Calculated properties

When ZrBr4 in P2/c (+1.5% biaxial strain in the (001) plane) is calculated with optB86b-vdW (remark: doubtful: the k-points may have missed a band edge, or a crossing of bands), the mean electron mass is 3.17 m_e.
When RbHgMnF6 in Imma is calculated with PBE+U, the computed gap between filled and empty bands at the mesh's k-points, which can be wider than the band gap (0 if under 0.1 eV) is 1.76 eV.
When TiTaCo2Si2 in Pmn21 (ε_[001] = +1.5%, uniaxial) is calculated with AM05, the density of states within about 0.4 eV of the Fermi level is 0.646 states/eV per atom.
When GdCo4B4 in P42/nmc (ε_[110] = +1.2%, uniaxial) is calculated with DFT-PBE, the net moment is 0.80 μB/atom.
We ran DFT-PBEsol on Ba2Hf2P3F3 in P-6m2 and found that its density is 5.919 g/cm³, its mean distance to the nearest neighbour is 2.528 Å, its lattice constant a is 6.534 Å, its lattice constant c is 5.929 Å and its mean distance from the F site to its 2 nearest neighbours is 2.236 Å.
When ordered Hf0.5Zr0.5O2 in P21 (+1.6% equibiaxial strain in (100)) is calculated with DFT-PBE, the computed band gap is 3.72 eV.
We ran PBE+U on Na2Co3TaO8 in P1 and found that its energy of formation is -1.88 eV/atom.
We ran MACE-MPA-0+D3(BJ) (machine-learned potential) on GaScO3 in P3m1 and found that its energy of formation is -2.81 eV/atom.
We ran DFT-HSE06 on RbLiSO in P3m1 and found that its computed smallest direct gap is 2.046 eV.
We ran HSE06@PBE on ordered In0.5Al0.5P0.5As0.5 in R3m and found that its computed band gap is 1.51 eV.
We ran DFT-PBEsol on SrInAs in P3m1 and found that its volume is 29.1 Å³/atom.
When In2GaAlO6 in P-6m2 (-3% biaxial strain in the (0001) plane) is calculated with DFT-PBE, the energy relative to the unstrained cell is 21.98 meV/atom and the mean in-plane stress, positive in tension is -10.49 GPa.
We ran DFT-PBE on CoCu in P-6m2 and found that its lattice constant a is 2.496 Å, its lattice constant c is 4.244 Å, its density is 8.880 g/cm³ and its mean distance to the nearest neighbour is 2.496 Å.
We ran DFT-PBE on TiTaSi2 in R-3m (+1% biaxial strain in the (0001) plane) and found that its density of states within about 0.2 eV of the Fermi level is 0.624 states/eV per atom, its mean Fermi velocity is 3.968 10⁵ m/s, its energy relative to the unstrained cell is 1.069 meV/atom and its mean in-plane stress, positive in tension is 0.905 GPa.
We ran PBE+U on KMnZrF7 in Cmcm and found that its lattice constant a is 6.761 Å, its lattice constant b is 10.98 Å and its lattice constant c is 8.340 Å.
We ran DFT (LDA) on ordered AgGaSe1.5Te0.5 in P3m1 and found that its volume is 25.6 Å³/atom.
When CsCl-type RbBr (ε_[110] = +0.75%, uniaxial) is calculated with DFT-r2SCAN, the energy relative to the unstrained cell is 0.116 meV/atom and the uniaxial stress, positive in tension is 0.165 GPa.
We ran DFT-PBEsol on rutile GeO2 in P42/mnm (under uniaxial strain of +2% in the [100] direction, other dimensions fixed) and found that its lowest optical phonon at the zone centre (negative if imaginary) is 161.2 cm⁻¹, its mean electronic relative permittivity is 4.508 and its long-wavelength refractive index (mean over directions) is 2.123. When unstrained GeO2 (P42/mnm) is measured, the electronic permittivity is 4.4 (along c). When unstrained GeO2 (tetragonal, rutile, P42/mnm) is measured, the refractive index is 2.05.
We ran DFT-PBE on LiAgGa2Si2 in P-3m1 and found that its energy of formation is 0.12 eV/atom.
We ran DFT-PBEsol on ordered In0.25Ga0.75Sb in P3m1 (-1.5% equibiaxial strain in (0001)) and found that its volume is 29.4 Å³/atom.
When GeSi2 in Cm (pressure: 4 GPa) is calculated with DFT-PBE (remark: doubtful), the mean electron mass is 0.28 m_e.
When jacobsite (MnFe2O4) is calculated with DFT-r2SCAN, the net moment is 0.71 μB/atom. As measured, MnFe2O4 (Fd-3m) has a saturation moment per atom of 0.657 μB (spinel).
When Zr3GeSi2N8 in Pm is calculated with PET-OMAD-S (machine-learned potential) (remark: without LO-TO splitting), the top optical phonon is 927 cm-1.
We ran Stillinger-Weber (force field) on Cd3S2Se in P3m1 (-3% equibiaxial strain in (0001)) and found that its lowest optical phonon at the zone centre (negative if imaginary) is 70.55 cm⁻¹.
We ran rev-vdW-DF2 on Mn2BiP2 in P63/mmc and found that its density of states within about 0.2 eV of the Fermi level is 0.762 states/eV per atom, its spin polarisation near the Fermi level is -47.00 % and its largest spin moment on one atom is 2.343 μB.
When Pb2HfSnO6 in Pmm2 (+1% equibiaxial strain in (010)) is calculated with DFT-r2SCAN, the computed smallest direct gap is 3.263 eV.
We ran DFT-PBE on ordered Ge0.125Si0.875C in P3m1 and found that its volume is 10.8 Å³/atom.
When CdSb2 in P21/m is calculated with DFT-PBEsol, the mean distance from the Cd site to its 6 nearest neighbours is 2.991 Å.
We ran MACE-MPA-0 (machine-learned potential) on CrAl2B6 in R-3m and found that its elastic constant C44 is 66.46 GPa, its Poisson's ratio (Hill average) is 0.325, its longitudinal speed of sound in a polycrystal is 10.44 km/s, its transverse speed of sound in a polycrystal is 5.309 km/s and its elastic Debye temperature is 882.4 K.
We ran DFT-PBE on InGaNSb in Cm and found that its density of states within about 0.2 eV of the Fermi level is 0.344 states/eV per atom and its mean Fermi velocity is 6.067 10⁵ m/s.
We ran PBE+D3(BJ) on InBi in P4/nmm (ε_[001] = +1.2%, uniaxial) (remark: doubtful: the pseudopotential, basis or grid may have caused an error; without LO-TO splitting) and found that its top optical phonon is 127 cm-1.
We ran DFT-PBEsol on kyawthuite (BiSbO4) in C2/c ([010], [001] shear strain component = +2.4%) and found that its mean electron mass is 0.71 m_e.